compound	space group	case	functional	remark	result	experimental value
ScSbSeTe2	-	sheet	GGA-PBE	doubtful	CBM depth below vacuum 3.6 eV	-
wurtzite AlSb	#186	+1% (112̄0) biaxial strain	GGA-PBE	-	cell volume per atom 31 Å^3/atom	unstrained AlSb (F-43m): volume 28.86 Å³/atom (diffraction)
HfNi₆Ge₃Si₃	#187	-	PET-OMat-S (machine-learned potential)	-	cell volume per atom 13 Å^3/atom	-
Si5C3	P-43m	-	GGA-PBEsol	-	ΔEf 0.2 eV/atom	-
nickel vanadium chromium oxide (Ni₂VCr₃O₈)	#8	-	PBE+U	-	ΔEf -2.1 eV/atom	-
δ-MoN	#186	-3% [0001] uniaxial strain	GGA-PBEsol	doubtful: the average over energy may be far from the value at the Fermi level itself, and can even change the other way	mean density of states in a window of roughly ±0.4 eV centred on EF 0.376 states/eV per atom	-
cadmium zinc sulfide (CdZnS₂)	#115	P = 4.5 GPa	PBE+D3	-	cell volume per atom 21 Å^3/atom	-
platinum nickel silicide (PtNi₃Si₄)	#36	-1.6% [010] uniaxial strain	WC	-	calculated bandgap energy 0.0 eV	-
tungsten vanadium nitride (WVN₂)	#156	+3.6% [11̄00]/[112̄0] shear strain	DFT-LDA	-	mean density of states in a window of roughly ±0.2 eV centred on EF 0.805 states/eV per atom; total energy per atom referenced to zero strain 3.916 meV/atom; shear stress σs 2.950 GPa	-
Hf₆CN₅	#12	-1.6% [100] uniaxial strain	r2SCAN meta-GGA	-	cell volume per atom 12 Å^3/atom	-
potassium mercury phosphide (K₄HgP₂)	#166	-	r2SCAN meta-GGA	-	cell volume per atom 36 Å^3/atom	volume 35.78 Å³/atom (diffraction)
SnSiC₂	#156	ordering with P3m1 symmetry, 38% of pairs unlike	GGA-PBEsol	-	calculated bandgap energy 1.1 eV	-
RuNiAl₄ intermetallic	#166	-	GGA-PBEsol	-	cell volume per atom 16 Å^3/atom	-
lithium tantalum niobium oxide (Li₂TaNbO₆)	#146	+0.8% (0001) biaxial strain	PET-MAD-S 1.6 (machine-learned potential)	-	cell volume per atom 11 Å^3/atom	-
tetragonal BaTiO₃	-	-1% [001] uniaxial strain	vdW-DF-C09	-	total energy per atom referenced to zero strain 0.562 meV/atom; axial stress under uniaxial loading (tensile positive) -1.311 GPa	-
Ga₅AlAs₅P	#156	-	GGA-PBEsol	-	frequency of the lowest Γ-point optical mode (negative values denote imaginary frequencies) 37.80 cm^-1	-
perovskite SrVO₃	-	antiferromagnetic order between adjacent (001) planes	GGA-PBEsol	-	cell volume per atom 11 Å^3/atom	SrVO3 (Pm-3m): volume 11.33 Å³/atom (diffraction)
sphalerite (ZnS)	-	-1.6% [110] uniaxial strain	r2SCAN meta-GGA	-	total energy per atom referenced to zero strain 1.719 meV/atom; axial stress under uniaxial loading (tensile positive) -1.637 GPa	-
V₃As₂Se₃	#189	+4.5% [0001]/[11̄00] shear strain	GGA-PBEsol	not the ground state	mean nearest-neighbour (NN) spacing 2.472 Å; minimum first-shell distance around V 2.419 Å; maximum first-shell V–neighbour separation r_max 2.740 Å	-
Bi₅SbSe₂Te₇	#156	-0.5% (0001) biaxial strain	PET-OMat-S+D3(BJ) (machine-learned potential)	-	cell volume per atom 32 Å^3/atom	-
ZrGe₃O₈	#21	-	GGA-PBE	-	lattice parameter a 5.397 Å; lattice parameter b 9.707 Å; lattice parameter c 5.414 Å; mass density 5.118 g/cm³; mean nearest-neighbour (NN) spacing 1.931 Å; minimum first-shell distance around Ge 1.897 Å	-
SbTaS₄	#156	-	DFT-LDA	doubtful: it includes the strain energy of another functional's geometry	ΔEf -0.7 eV/atom	-
delta-HfN	-	-	GGA-PBEsol	-	mean density of states in a window of roughly ±0.2 eV centred on EF 0.300 states/eV per atom; Fermi-surface average of vF 11.03 10⁵ m/s; Hill shear modulus 168.2 GPa; Young's modulus (Voigt–Reuss–Hill average) 423.4 GPa; c11 645.9 GPa; c12 115.0 GPa	shear modulus 174 GPa (rock salt), Young's modulus 420 GPa (ceramic, 298 K, 5% porosity), C11 679 GPa (rock salt), C12 119 GPa (295 K, neutron scattering)
titanium vanadium oxide (TiVO₄)	#119	-3.6% [001] uniaxial strain	GGA-PBE	-	magnetization M 0.2 Bohr magnetons per atom	-